First-principles data

Q: What does PBEsol give for Ta4W2Ru3 (P-3m1)?
A: The enthalpy of formation is -0.12 eV per atom.

Task: estimate the r²SCAN result for Fe<sub>6</sub>Co<sub>4</sub>NiPt (C2/m) (remark: doubtful: it relaxed to a cell whose proportions differ from the given one's by over 8%).
Answer: cell volume per atom 11.9 A^3/atom

Q: What does r²SCAN give for La<sub>3</sub>Se<sub>2</sub>SF<sub>3</sub> (R32)?
A: The total (electronic + ionic) dielectric constant is 18.3.

Task: estimate the r²SCAN result for TiNbS3Se (Cm) (remark: doubtful: it includes the strain energy of another functional's geometry).
Answer: enthalpy of formation -1.30 eV per atom

Q: What does PET-MAD-S 1.6 (machine-learned potential) give for MgSc<sub>2</sub>Zr (P4mm)?
A: The bulk modulus B<sub>0</sub> is 54 GPa.

Q: What does HSE06 give for Ca<sub>3</sub>SiO (Imma)?
A: The calculated band gap E<sub>g</sub> is 0.59 eV.
In the lab, Ca3SiO (Imma) shows a band gap of 0.87 eV (powder, diffuse reflectance).

Task: estimate the r²SCAN result for NaCd<sub>2</sub>AlSe<sub>3</sub>S (Cm).
Answer: cell volume per atom 26.6 A^3/atom

Q: What does PBEsol give for SnPb<sub>3</sub>Ge<sub>8</sub> (Cm)?
A: The polycrystalline transverse sound velocity is 1.690 km s⁻¹ and the θ<sub>D</sub> from elastic constants is 186.3 K.

Q: What does MS1 give for Ba2Sr2InGa3Al4 (I4mm) (+3% shear strain between [110] and [001])?
A: The calculated band gap E<sub>g</sub> is 0.00 eV.

Task: estimate the r²SCAN result for Ag4Al (Immm) (at 15 GPa).
Answer: a 2.831 Å, unit cell dimension b 3.772 Å, unit-cell parameter c 14.16 Å, density ρ 10.07 g/cm^3, average nearest-neighbor distance 2.736 Å and minimum first-shell distance around Al 2.720 Å

Task: estimate the r2SCAN0 result for CaRuO<sub>4</sub> (I4<sub>1</sub>/a).
Answer: calculated E<sub>g</sub> (direct) 3.410 eV and largest on-site spin moment 1.190 Bohr magnetons

Q: What does PET-MAD-S 1.6 (machine-learned potential) give for Au2Al2Se3Te (C2)?
A: The cell volume per atom is 25.5 A^3/atom.

Task: estimate the LDA result for RuO4 (I-42m) (at 6 GPa).
Answer: lowest ω<sub>opt</sub>(Γ) (< 0 if imaginary) 168.7 cm^-1

Q: What does r²SCAN give for Ba3LaY3O9 (R3) (remark: doubtful: the cell and its end members may not have kept one structure)?
A: The ΔH<sub>mix</sub> relative to Ba<sub>3</sub>Y<sub>4</sub>O<sub>9</sub> (R3) and Ba<sub>3</sub>La<sub>4</sub>O<sub>9</sub> (R3) is 4.119 meV per atom.

Task: estimate the PBEsol result for Co<sub>2</sub>PtNi (I4/mmm) (biaxial ε<sub>∥</sub> = -2%, (100) plane).
Answer: magnetic moment 1.13 μB/atom

Task: estimate the PBEsol result for W2NbRu2Cu (P4mm).
Answer: enthalpy of formation 0.11 eV per atom

Task: estimate the PBEsol result for Ca<sub>4</sub>BiTe<sub>2</sub>Br (I4/mmm).
Answer: cell volume per atom 31.0 A^3/atom

Q: What does rVV10 give for Zr<sub>3</sub>STe<sub>5</sub> (P3m1)?
A: The cell volume per atom is 30.0 A^3/atom.

Task: estimate the RPA@r2SCAN result for TiPtSi (P6<sub>3</sub>mc).
Answer: enthalpy of formation -0.89 eV per atom

Q: What does HSE06 give for B<sub>5</sub>N<sub>2</sub>P<sub>2</sub>As (I-4m2) (-3% strain applied along the [001] axis)?
A: The calculated E<sub>g</sub> (direct) is 0.934 eV, the strain energy is 11.29 meV per atom and the uniaxial stress (tension positive) is -12.44 GPa.

Q: What does evGW0@r2SCAN give for scheelite-type ScVO4 (I41/a)?
A: The calculated band gap E<sub>g</sub> is 4.57 eV.
In the lab, ScVO4 (I41/amd) shows an optical gap of 3.49 eV (77 K, lowest band of the luminescence excitation spectrum).

Q: What does SevenNet-0 (machine-learned potential) give for YSc2In2N5 (I4/mmm)?
A: The enthalpy of formation is -1.02 eV per atom.

Task: estimate the PBEsol+D3(BJ) result for Mg<sub>4</sub>SnTe<sub>5</sub> (Immm) (remark: doubtful: it includes the strain energy of another functional's geometry).
Answer: enthalpy of formation -0.69 eV per atom

Task: estimate the HSE06 result for RbCa4P2As (P4/mmm).
Answer: calculated band gap E<sub>g</sub> 1.20 eV